CuCsO (#63) by DFT (r2SCAN) => shear modulus of elasticity 7 GPa, tensile modulus 20 GPa
Al3SeS3 (#217) by DFT (r2SCAN) => shear modulus of elasticity 43 GPa, tensile modulus 107 GPa
PdTiZr (#129) by r2SCAN+rVV10 => shear modulus of elasticity 48 GPa, tensile modulus 128 GPa
ZnPt2Hf (#59) by DFT (r2SCAN) => shear modulus of elasticity 64 GPa, tensile modulus 172 GPa
double perovskite Ba2NiMoO6 (Fm-3m), face: (1 0 0) by r2SCAN+U => OER overpotential 0.93 V, reaction free energy of the OH* → O* step 2.16 eV, free energy of adsorption ΔG_ads of OH 0.70 eV
AlAu2Pd6 (#12) by DFT (r2SCAN) => bulk modulus B 174 GPa
Pd2Tl (Pnma), (210) surface by RPBE => H adsorption energy (RPBE) -0.35 eV, RPBE-calculated adsorption energy E_ads for OH 0.73 eV, RPBE adsorption energy of H relative to that of OH -1.09 eV
β-diindium trisulfide, spin polarisation off by r2SCAN+rVV10 => average volume per atom 24 Å^3/atom [experiment: In2S3 (I41/amd): volume 23.49 Å³/atom (293 K, diffraction)]
HfZr5N6 (C2/m), (131) surface by the study of adsorption in HSE06+D4 (starting from r2SCAN's structures) => O adsorption energy (HSE06+D4) -1.04 eV
WTaB (#63), pH: 7 by a Pourbaix diagram (r2SCAN, with tabulated energies of ions and oxides) => Gibbs free energy relative to the stable Pourbaix phases at 0 V and pH 7 1.95 eV per atom, atomic fraction lost to dissolution or gas evolution at pH 7 and 0 V (excluding O and H) 64 %, volume of O-bearing solid corrosion products normalized to the volume of material consumed (pH 7, 0 V) 1.4
TiGdGe (001) (#139) by DFT (r2SCAN) => ΔE_H* (r2SCAN) -0.37 eV, ΔE_S* (r2SCAN) -2.73 eV, hydrogen adsorption energy minus sulfur adsorption energy with the r2SCAN meta-GGA functional 2.36 eV
PdLaSi3 (#107) by DFT (r2SCAN) => bulk modulus B 112 GPa
Ta32SnBa7O88 (#149) by DFT (r2SCAN) => formation enthalpy -3.1 eV per atom
Zn2BeO3 (Cc) by DFT (r2SCAN) => formation enthalpy -2.0 eV per atom
SiAs2Se4 (#8) by hybrid DFT (HSE06) => calculated band gap 0.5 eV
beta-gadolinium molybdate (#113) by DFT (r2SCAN) => mass density 4.47 g/cc, E_hull (compound itself excluded from the hull) 10 meV per atom, crystal binding energy relative to isolated atoms 6.16 eV per atom [experiment: Gd2Mo3O12 (phase not stated): density 4.58 g/cm³ (single crystal)]